Crystal  Symmetry  System  experimental value  Theory  Remark  Result
Mo4SSeTe6  P1  Nb substituting for Mo (site 2 of 4), 1 in 16  -  r²SCAN  -  computed widest gap near the Fermi level 0.353 eV; computed gap between filled and empty levels 0.000 eV
AlBN2  #115  neutral vacancy on the aluminum sublattice (V_Al), 32-atom cell  -  r²SCAN0  doubtful: a hybrid seldom loses a moment, so this one has probably kept a false state from its start  computed widest gap near the Fermi level 3.088 eV; computed gap between filled and empty levels 0.000 eV; net spin moment of the cell 0.000 μB; largest spin moment on one atom 0.000 μB
HfIn2SiO7  #8  lead atom occupying an indium lattice site (Pb_In), 1 in 6  -  HSE06  -  computed widest gap near the Fermi level 1.981 eV; computed gap between filled and empty levels 1.137 eV; net spin moment of the cell 1 μB; largest spin moment on one atom 0.256 μB
CsKIn2I4  P2/m  neutral K-on-In antisite (site 2 of 2), 32-atom cell  -  optB86b-vdW  -  computed widest gap near the Fermi level 2.378 eV; computed gap between filled and empty levels 2.378 eV
wurtzite GaP  P63mc  Li substituting for Ga, 1 in 18  GaP (P63mc): band gap 2.19 eV (nanostructure, film, 10 K, photoluminescence excitation)  HSE06  -  computed widest gap near the Fermi level 2.008 eV; computed gap between filled and empty levels 0.000 eV
6H-silicon carbide  -  nickel atom occupying a silicon lattice site (Ni_Si) (site 3 of 3), 1 in 24  undoped SiC (6H, P63mc): band gap 2.9 eV (300 K, indirect)  HSE06  doubtful: a hybrid seldom loses a moment, so this one has probably kept a false state from its start  computed widest gap near the Fermi level 0.820 eV; net spin moment of the cell 0.000 μB; largest spin moment on one atom 0.002 μB
silver orthoarsenate (Ag3AsO4)  #161  hydrogen atom occupying an oxygen lattice site (H_O) (1-fold site), 1 in 16  undoped Ag3AsO4 (P-43n): band gap 1.6 eV (powder)  HSE06  -  computed widest gap near the Fermi level 1.514 eV; computed gap between filled and empty levels 0.000 eV
AlIn2As3  #4  iron atom occupying an aluminum lattice site (Fe_Al), 1 in 4  -  DD-r²SCANH  -  computed widest gap near the Fermi level 0.769 eV; computed gap between filled and empty levels 0.769 eV; net spin moment of the cell 5 μB; largest spin moment on one atom 3.717 μB
tetragonal zircon bismuth orthovanadate  -  -  -  AM05  -  computed widest gap near the Fermi level 2.599 eV; computed gap between filled and empty levels 2.599 eV
chalcopyrite copper gallium disulfide  -  -  band gap 2.5 eV (chalcopyrite, 298 K, direct)  DD-r²SCANH  -  computed widest gap near the Fermi level 2.244 eV; computed gap between filled and empty levels 2.244 eV
orthorhombic lead dichloride  -  thallium atom occupying a lead lattice site (Tl_Pb), 1 in 8  undoped PbCl2 (orthorhombic, Pnma): band gap 4.88 eV (298 K)  HSE06  -  computed widest gap near the Fermi level 3.108 eV; computed gap between filled and empty levels 0.824 eV; net spin moment of the cell 1 μB; largest spin moment on one atom 0.366 μB
MoLi2OF5  #8  neutral molybdenum on the lithium site (Mo_Li), 27-atom cell  -  LDA  -  computed widest gap near the Fermi level 2.904 eV; computed gap between filled and empty levels 0.000 eV
Hg2Cd4S5Te  #21  neutral vacancy on the sulfur sublattice (V_S) (site 1 of 3), 24-atom cell  -  GW (G0W0 from r²SCAN)  -  computed widest gap near the Fermi level 2.067 eV; computed gap between filled and empty levels 2.067 eV
SnGe3Si2N8  #166  neutral vacancy on the silicon sublattice (V_Si), 56-atom cell  -  DSH  -  computed widest gap near the Fermi level 1.178 eV; computed gap between filled and empty levels 0.526 eV; net spin moment of the cell 4 μB; largest spin moment on one atom 0.658 μB
cadmium silicon phosphide (CdSiP2)  #122  beryllium atom occupying a cadmium lattice site (Be_Cd), 1 in 8  undoped CdSiP2 (chalcopyrite, I-42d): band gap 2.2 eV (298 K)  HSE06  -  computed widest gap near the Fermi level 1.869 eV; computed gap between filled and empty levels 1.869 eV
CuCeCsS3  #63  praseodymium atom occupying a cerium lattice site (Pr_Ce), 1 in 6  -  HISS  doubtful  computed widest gap near the Fermi level 1.645 eV; computed gap between filled and empty levels 0.614 eV
BaPbCl4  P4/mmm  neutral Pb vacancy, 24-atom cell  -  HSE06  doubtful: the moment doesn't fit the electron count, so bands are partly filled on this k-mesh  computed widest gap near the Fermi level 4.297 eV; computed gap between filled and empty levels 0.000 eV; net spin moment of the cell 1.75 μB; largest spin moment on one atom 0.157 μB
GaIn2P3  #146  neutral vacancy on the gallium sublattice (V_Ga) (site 1 of 2), 24-atom cell  -  HSE06  doubtful: the moment doesn't fit the electron count, so bands are partly filled on this k-mesh  computed widest gap near the Fermi level 0.723 eV; computed gap between filled and empty levels 0.000 eV; net spin moment of the cell 2 μB; largest spin moment on one atom 0.301 μB
Ruddlesden-Popper Ba2ZrO4  I4/mmm  Na substituting for Ba, 1 in 10  -  r²SCANh  -  computed widest gap near the Fermi level 4.235 eV; computed gap between filled and empty levels 0.000 eV; largest spin moment on one atom 0.084 μB
Mo3WSe4Te4  -  neutral molybdenum on the selenium site (Mo_Se) (site 3 of 4) in a sheet, 72-atom cell  -  HSEsol  doubtful  computed widest gap near the Fermi level 1.136 eV; computed gap between filled and empty levels 1.136 eV
calcium selenate (CaSeO4)  #64  -  -  DD-r²SCANH  -  computed widest gap near the Fermi level 8.245 eV; computed gap between filled and empty levels 8.245 eV
Cd2STe  #156  neutral tellurium self-interstitial (Te_i), 36-atom cell  -  HSE06  -  computed widest gap near the Fermi level 0.964 eV; computed gap between filled and empty levels 0.964 eV
LiCNS  #62  neutral vacancy on the lithium sublattice (V_Li), 32-atom cell  -  HSE06  -  computed widest gap near the Fermi level 4.153 eV; computed gap between filled and empty levels 0.000 eV
tetragonal SiS2  I-42d  Ir substituting for Si, 1 in 8  -  WC  -  computed widest gap near the Fermi level 1.101 eV; computed gap between filled and empty levels 0.000 eV
ZnCaSrPAs  #36  neutral zinc on the phosphorus site (Zn_P), 30-atom cell  -  r²SCANh  -  computed widest gap near the Fermi level 0.454 eV; computed gap between filled and empty levels 0.000 eV; net spin moment of the cell 1 μB
TiHf2GeO8  #10  lanthanum atom occupying a hafnium lattice site (La_Hf), 1 in 4  -  HSE06  -  computed widest gap near the Fermi level 3.344 eV; computed gap between filled and empty levels 3.344 eV; net spin moment of the cell 1 μB; largest spin moment on one atom 0.760 μB
CdAg3KC6N6  #149  -  -  HSE06  -  computed widest gap near the Fermi level 3.950 eV; computed gap between filled and empty levels 3.950 eV
ZnSn3Cd2O6  #8  neutral cadmium on the tin site (Cd_Sn) (site 3 of 3), 24-atom cell  -  LDA  -  computed widest gap near the Fermi level 0.245 eV; computed gap between filled and empty levels 0.000 eV
Ca2WO5  C2  Cd substituting for Ca, 1 in 8  -  HSE06  -  computed widest gap near the Fermi level 5.019 eV; computed gap between filled and empty levels 5.019 eV
PbB2ZrO6  #148  neutral vacancy on the boron sublattice (V_B), 30-atom cell  -  HSE06  -  computed widest gap near the Fermi level 3.216 eV; computed gap between filled and empty levels 0.970 eV; net spin moment of the cell 1 μB; largest spin moment on one atom 0.268 μB
germanium(IV) sulfide (GeS2)  #137  -  GeS2 (amorphous): optical gap 3.15 eV  r²SCAN+D3(BJ)  -  computed widest gap near the Fermi level 1.544 eV; computed gap between filled and empty levels 1.544 eV
SnTi2Pb3O9  #25  -  -  HSE06  -  computed widest gap near the Fermi level 3.241 eV; computed gap between filled and empty levels 3.241 eV